PET-OMAD-S (machine-learned potential) gives cinnabar-type HgTe (-1% isotropic strain within the (11-20) plane) (remark: without LO-TO splitting) an ω_max(Γ) of 170 1/cm. Experiment gives HgTe (zinc blende, F-43m) a highest zone-centre phonon of 116 cm⁻¹ (film, 1.5 K, resonant Raman scattering).